L10 NiPt (moments aligned ferromagnetically) was studied in DFT (PBE) (remark: doubtful: it includes the strain energy of another functional's geometry), where its enthalpy of formation equals -0.07 eV/atom. Experimentally, Pt0.5Ni0.5 (alloy, Fm-3m) has a formation enthalpy of -9.264 kJ/mol (298 K, solid solution, from solid Pt and Ni).
Within GLLB-SC, BaSr2MgGe2O8 in P-3m1 is found to have an average electron effective mass of 0.46 m0.
Within SevenNet-0 (machine-learned potential), FeNiTi2O6 in R3, no. 146 ((0001) biaxial strain, ε = +1%) is found to have a volume per atom of 10.8 A^3/atom.
Within DFT (PBE), KLaTi2O6 in P4/mmm, no. 123 ((001) biaxial strain, ε = -2.4%) is found to have an out-of-plane strain ε⊥ for the (001) orientation of 1.983 %.
Within PBE+D3, Ga3Al3PAs5 in P3m1, no. 156 (remark: doubtful) is found to have an average electron effective mass of 0.09 m0.
Within PBE+D3(BJ), ZrPtS4 in P2/m, no. 10 ([010] axis strained uniaxially by +1%) is found to have a mh* (harmonic average over directions) of 0.513 m0, a total energy per atom referenced to zero strain of 0.885 meV atom⁻¹ and a uniaxial normal stress (compression negative) of 1.475 GPa.
w-BN in P63mc (+1.5% biaxial strain in the (0001) plane) was studied in PBE+D3(BJ) (remark: without LO-TO splitting), where its highest optical phonon frequency at Γ equals 1103 cm⁻¹. In the lab, unstrained BN (hexagonal, AA' stacking, P63/mmc) shows a highest zone-centre phonon of 1367 cm⁻¹ (infrared spectroscopy).
Within DFT (r2SCAN), KLaSn2Te6 in P4/mmm, no. 123 (remark: doubtful: it includes the strain energy of another functional's geometry) is found to have an enthalpy of formation of -0.60 eV/atom.
In3Na5O4 in Cmmm, no. 65 (P = 5 GPa) was studied in DFT (PBEsol), where its density of electronic states g(E) within roughly 0.4 eV on either side of the Fermi level equals 0.248 states/eV per atom.
TiNbMo2 in Imm2, no. 44 ((001) biaxial strain, ε = +2.4%) was studied in DFT (PBEsol), where its volume per atom equals 16.2 A^3/atom.
Within SevenNet-l3i5 (machine-learned potential), Zr2V2GeSi in P4mm is found to have an enthalpy of formation of -0.73 eV/atom.
MnNi2 in I4/mmm, no. 139 was studied in WC, where its density of electronic states g(E) within roughly 0.2 eV on either side of the Fermi level equals 1.111 states/eV per atom, its mean carrier speed at the Fermi energy equals 2.738 10⁵ m/s, its DOS spin polarization near EF equals 6.03 % and its maximum site-projected spin moment equals 3.164 μB.
Pb5S2Se2Te in I-4m2, no. 119 was studied in SCAN, where its average electron effective mass equals 0.57 m0.
ordered Sn0.125Si0.375Ge0.5 in Cm, no. 8 was studied in GFN1-xTB (tight binding), where its theoretical band gap Eg equals 0.00 eV.
RuWO5 in I4mm, no. 107 was studied in DFT (PBEsol), where its magnetization M equals 0.10 μB per atom.
Within DFT (r2SCAN), Nb2O5 in P2/m (-3% uniaxial strain along [010]) (remark: doubtful) is found to have an average electron effective mass of 0.96 m0. Experimentally, Nb2O5 (α) has an electron mass of 4 m_e (oxygen-deficient, n-type, Seebeck effect).
Within PET-OMAD-S (machine-learned potential), Cd2HgS2Se in P3m1, no. 156 is found to have an enthalpy of formation of -0.47 eV/atom.
Within Vashishta (force field), 19H-silicon carbide in P3m1, no. 156 ((0001) biaxial strain, ε = +2.4%) is found to have a volume per atom of 10.6 A^3/atom. In the lab, unstrained SiC (P3m1) shows a volume of 10.34 Å³/atom (diffraction).
CrMo3O12 in Pm, no. 6 was studied in r2SCAN+rVV10, where its volume per atom equals 12.1 A^3/atom.
NbWTi2O8 in Pm was studied in DFT (r2SCAN), where its density of electronic states g(E) within roughly 0.4 eV on either side of the Fermi level equals 0.407 states/eV per atom.
alumina in R-3, no. 148 was studied in DFT (PBEsol), where its volume per atom equals 9.1 A^3/atom. Experiment gives Al2O3 (R-3c) a volume of 8.47 Å³/atom (diffraction).
Within DFT (PBE), body-centered cubic molybdenum ((001) biaxial strain, ε = -0.75%) is found to have a volume per atom of 15.6 A^3/atom. In the lab, unstrained Mo (Im-3m) shows a volume of 15.59 Å³/atom (diffraction).
CaMnBi2 in P4/nmm, no. 129 (shear strain of +3% between the [110] and [001] directions) was studied in PW91 (remark: not the ground state), where its density of electronic states g(E) within roughly 0.2 eV on either side of the Fermi level equals 0.694 states/eV per atom, its DOS spin polarization near EF equals -25.23 %, its maximum site-projected spin moment equals 4.058 μB, its total energy per atom referenced to zero strain equals 1.532 meV atom⁻¹ and its shearing stress (τ) equals 0.576 GPa. In experiments on CaMnBi2 (P4/nmm), the ordered moment is 3.73 μB (for Mn, at 10 K, by neutron diffraction, on a powder).
GaAlPSb in R3m was studied in DFT (PBEsol), where its volume per atom equals 24.4 A^3/atom.
Sr2ScTaO6 in C2/c, no. 15 ((001) biaxial strain, ε = +0.5%) was studied in DFT (PBEsol) (remark: without LO-TO splitting), where its highest optical phonon frequency at Γ equals 821 cm⁻¹.
Within PET-OMAD-S (machine-learned potential), Li2PbNP in P4/mmm, no. 123 is found to have an elastic tensor component C44 of 19.83 GPa.
ordered Mg0.25Zn0.75Se in Pm-3m, no. 221 was studied in SevenNet-0 (machine-learned potential), where its enthalpy of formation equals -0.61 eV/atom.
Cu2CdSnO4 in P312 was studied in DFT (PBEsol), where its density of electronic states g(E) within roughly 0.4 eV on either side of the Fermi level equals 0.170 states/eV per atom and its energy relative to the ordered P-3m1 structure equals -216.3 meV atom⁻¹.
Within MS2, a sheet of InBiPBr (+2% biaxial strain in its plane) is found to have a total energy per atom referenced to zero strain of 4.341 meV atom⁻¹ and an avg. in-plane σ2D (tension > 0) of 1.095 N/m.
Li4Rh2CdPb in R3m, no. 160 was studied in MACE-MPA-0 (machine-learned potential) (remark: without LO-TO splitting), where its highest optical phonon frequency at Γ equals 360 cm⁻¹.
Al3GaSb4 in P-43m was studied in LDA (VWN), where its theoretical lowest direct band-gap energy E_dir equals 0.463 eV.
Within PET-OMAD-S (machine-learned potential), B20 cobalt monosilicide in P2_13, no. 198 ((001) biaxial strain, ε∥ = +1%, ε⊥ = 0) (remark: without LO-TO splitting) is found to have a highest optical phonon frequency at Γ of 422 cm⁻¹. In experiments on unstrained CoSi (B20 cubic, P213), the highest zone-centre phonon is 423.4 cm⁻¹ (single crystal, 40 K, inelastic neutron scattering).